Crystal	Space group	System	Theory	Theoretical Eg (direct) [eV]	expt.
ZrSn2N4	P21/m	at 5 GPa	PBE0@PBE	2.970	-
Ge2Si3	Imm2	-	HSE03	0.818	-
LiTl2Bi3Se6	C2/m	+1.5% biaxial strain in the (010) plane, other dimensions held	HSE06@PBE	1.138	-
tetragonal ZrO2	-	-2% biaxial strain in the (001) plane	GW (G₀W₀@PBE)	5.742	ZrO2 (tetragonal, P42/nmc): smallest direct gap = 5.87 eV (film, nanostructure, 5 nm layers in Al2O3 nanolaminate, Al2O3 absorption subtracted, optical transmission and reflection)
SnSi3O8	C2/m	-3% uniaxial strain along [010], other dimensions held	HSE06@PBE	5.933	-
In3GaP2As2	P-4m2	-	DFT-HSE06	0.581	-
chalcopyrite CdSiAs2	-	-	DFT-HSE06	1.489	band gap = 1.6 eV
HfGeO4	Cmmm	-	WC	1.317	-